Calculated properties

CePdSi3 in I4mm, No. 107; DFT-r2SCAN; D_calc: 6.12 g/cm³; energy relative to competing phases: 16 meV per atom; cohesive energy (E_coh): 5.10 eV per atom; DOS at the Fermi level: 0.42 per eV per atom
SbO(PO4) in C2/c, No. 15, (110) slab; DD-RSH-CAM, with the vacuum from r2SCAN+rVV10; ionization energy (IE) calculated with the DD-RSH-CAM hybrid functional: 13.92 eV; depth of the DD-RSH-CAM conduction band minimum below the vacuum level: 6.66 eV
ordered Ga0.5Al0.5Sb in I-42d, No. 122; the study of doping limits (r2SCAN+rVV10, against HSE06's band edges); p-type doping limit relative to the valence band maximum: -0.67 eV; n-type Fermi-level pinning position below the conduction band edge: 0.06 eV
NbRh in Pmma, No. 51; r2SCAN+rVV10; average volume per atom: 15.6 Å³/atom; vs observed: volume = 15.25 Å³/atom (diffraction)
HfO2: monoclinic HfO2 with 1 Si and 2 H added, and 1 Hf and 1 O removed, in charge state −2, structure e6808a; DFT-r2SCAN; ΔE vs. initial structure: -1.84 eV
BePtF6 in R-3, No. 148; DD-r2SCANH with spin-orbit coupling; difference between the lowest direct and fundamental band gaps (E_dir − Eg) in DD-r2SCANH: 0.00 eV
Be7Te5Se2 in P21, (100) surface; DD-RSH-CAM, with the vacuum from r2SCAN; E_vac − E_VBM (DD-RSH-CAM, lowest-energy surface): 5.87 eV; depth of the DD-RSH-CAM conduction band minimum below the vacuum level: 2.44 eV
MoSe2, doped with 10^20.6 cm⁻³ Nb, grown at 1025 °C with anion share 1; VASP (PBEsol with hybrid band edges); log10 of the hole concentration in cm⁻³: 20.60; log10 concentration at the solubility limit (at./cm³): 20.42; supersaturation of the dopant: 0.171 eV
CsN2 in Immm; r2SCAN+rVV10 (remark: the magnetic order is undecided); largest atomic magnetic moment: 0.07 μB; μ0M: 0.00 T; magnitude of the spin polarisation P at the Fermi energy: 0.0 %; energy of the lowest non-ferromagnetic order relative to the ferromagnetic state: -3.3 meV per magnetic atom
Cd3GeSe5 in C222_1, No. 20; PET-MAD, Reuss's bound at 300 K (on a structure that the potential relaxed and DFT didn't); Reuss-averaged bulk modulus BR at room temperature (ML potential): 34 GPa
GaHf11N12 in P-6m2; DFT-r2SCAN; weighted surface energy γ̄ (Wulff shape): 0.87 J m⁻²; dominant facet family's share of the equilibrium crystal shape (ECS) area: 73 %; Wulff shape flatness: 5.44; elongation of the Wulff polyhedron: 1; particle sphericity from the Wulff construction: 0.59; E_form (5 nm NP): -1.641 eV per atom
SrSn3S4 in Cmc2_1, No. 36; DFT-HSE06; calculated min. direct gap: 1.53 eV
Na3NO4 in P-42_1c, No. 114; DFT-r2SCAN; average volume per atom: 10.9 Å³/atom
Cu–0.09% Ta with a grain size of 200 nm and Σ5(100) twist grain boundaries; DFT-PBE; activation energy for self-diffusion in the solute-decorated grain boundary: 1.18 eV; segregation energy E_seg: -0.638 eV
Th3SnB in Pm-3m, No. 221; r2SCAN+rVV10; average volume per atom: 27.5 Å³/atom
Si3As2 in C2/m, No. 12; DFT-r2SCAN; heat of formation: -0.06 eV per atom
silicon (dopant: gallium, concentration: 10^18.5 atoms/cm³, growth temperature: 1100 °C); VASP (PBEsol); log10 of the hole concentration in cm⁻³: 18.42; acceptor ionization energy: 0.0362 eV; decimal logarithm of the compensation charge density in cm⁻³: 12.66; supersaturation of the dopant: -0.614 eV
SnS:Tl ([Tl] = 10^19.25 cm⁻³, growth temperature 700 °C, anion share 1); our DFT code (r2SCAN) (remark: in holes, at the solubility limit); log10 of the doping limit in cm⁻³: 20.66
Y2Ni2Ga in Immm, interstitial H; DFT-r2SCAN; binding energy for single-H insertion: 0.44 eV; relaxation volume of one H interstitial: 2.7 Å³; total magnetic moment of the cell with one extra H atom relative to the pristine cell: 0.00 μB
ThRh2P2 in P4/nmm, No. 129; DFT-PBEsol; magnetization M: 0.00 μ_B/atom
ErPt in Pnma; DFT-r2SCAN; D_calc: 14.21 g/cm³; energy relative to competing phases: -92 meV per atom; DOS at the Fermi level: 0.52 per eV per atom
Mg4Ir2Pt in I4/mmm, No. 139; DFT (LDA); magnetization M: 0.00 μ_B/atom
GaAs with 25% AlAs, doped with 10^18.55 cm⁻³ Cd, grown at 400 °C with anion share 0.39; our DFT code (r2SCAN); log10 of the hole concentration in cm⁻³: 18.27; supersaturation of the dopant: 0.236 eV
SrCaPt in F-43m, No. 216, (111) slab; r2SCAN+rVV10; surface formation energy: 0.64 J m⁻²